Simulation summary

Within MACE-MPA-0 (machine-learned potential), Sr2ScSbO6 (I4/m) is found to have an energy of formation of -2.86 eV/atom.
Within DFT-PBEsol, Fr2AsIBr4 (I4mm, tetragonal) (lattice fixed to that of Fr2PIBr4) is found to have a computed smallest direct gap of 2.481 eV.
In3Ga2AlAs6 (C222, orthorhombic) was studied in DFT-r2SCAN, where its volume equals 25.5 Å³/atom.
HfSnPtSe6 (R3) was studied in rVV10 (remark: doubtful: the gap is so narrow that the bands may be inverted), where its mean electron mass equals 1.13 m_e.
MgCdGe2P3As (P1, triclinic) was studied in HISS, where its bulk modulus equals 76 GPa.
Within r2SCAN+rVV10, SrLaPd2Sb2 (P-3m1, trigonal) is found to have a computed band gap of 0.00 eV.
RbCaCO3F (P-6m2, hexagonal) was studied in DFT (LDA), where its shear modulus (Hill average) equals 30.12 GPa, its Young's modulus (Hill average) equals 78.55 GPa, its elastic constant C11 equals 116.2 GPa, its elastic constant C12 equals 39.81 GPa and its elastic constant C13 equals 40.29 GPa.
Within DFT-PBEsol, NaCa2AlS4 (I-42m) is found to have a volume of 24.9 Å³/atom.
SrMg2Cu (R3m) was studied in DFT-PBEsol, where its density of states within about 0.2 eV of the Fermi level equals 0.649 states/eV per atom, its mean Fermi velocity equals 5.601 10⁵ m/s, its shear modulus (Hill average) equals 12.96 GPa, its Young's modulus (Hill average) equals 33.94 GPa, its elastic constant C11 equals 55.79 GPa and its elastic constant C12 equals 32.61 GPa.
Within DFT-PBEsol, Ba2N2F (C2/c, monoclinic) (biaxial ε∥ = +2%, (001) plane) is found to have a volume of 19.7 Å³/atom.
Nb2TaMo2 (I4/mmm) was studied in DFT-r2SCAN, where its resistivity times mean free path, ρλ (along c) equals 7.453 10⁻¹⁶ Ω m².
Within DFT-PBEsol, Hf2ZrInC (P4/mmm, tetragonal) is found to have a bulk modulus of 151 GPa.
Cd5S2Se3 (R3m, rhombohedral) was studied in DFT-PBEsol, where its volume equals 26.7 Å³/atom.
Pb4SeS2Te (C2/m) was studied in DFT-HSE06, where its density equals 7.835 g/cm³, its mean distance to the nearest neighbour equals 3.038 Å, its lattice constant a equals 14.44 Å, its lattice constant b equals 4.350 Å, its lattice constant c equals 7.530 Å and its β of the conventional cell equals 99.94 °.
Within DFT (LDA), YScInN3 (I4mm, tetragonal) (biaxial ε∥ = +0.8%, (001) plane) is found to have a computed smallest direct gap of 0.527 eV.
CoSnCl5F (P1, triclinic) was studied in DFT-PBEsol, where its volume equals 20.8 Å³/atom.
YTaAs (I4/mmm) was studied in DFT-r2SCAN, where its highest zone-centre vibration of the computed cell equals 224.4 cm⁻¹.
Within DFT-r2SCAN, Zr2MgAl (Cmmm) is found to have a phonon-limited resistivity at 300 K of 29.0 μΩ cm.
Within optB88-vdW, RbAu3Si (R3m) is found to have a bulk modulus of 68 GPa.
TaIrSi (F-43m) (-0.75% biaxial strain in the (001) plane) was studied in TPSS, where its volume equals 17.2 Å³/atom. Experimentally, unstrained TaIrSi (Pnma) has a volume of 14.64 Å³/atom (diffraction).
Within DFT-PBEsol, Ti2Ta3 (R-3m, rhombohedral) (remark: without LO-TO splitting) is found to have a top optical phonon of 197 cm-1.
Within SCAN+rVV10, In5AlP2As4 (R3) is found to have an energy of formation of -0.34 eV/atom.
SrNi2As2 (I4/mmm) (-1.5% biaxial strain in the (100) plane) was studied in OFR2, where its volume equals 17.2 Å³/atom.
Within CAM-B3LYP, In2GaP2Sb (P1, triclinic) is found to have a computed band gap of 3.08 eV.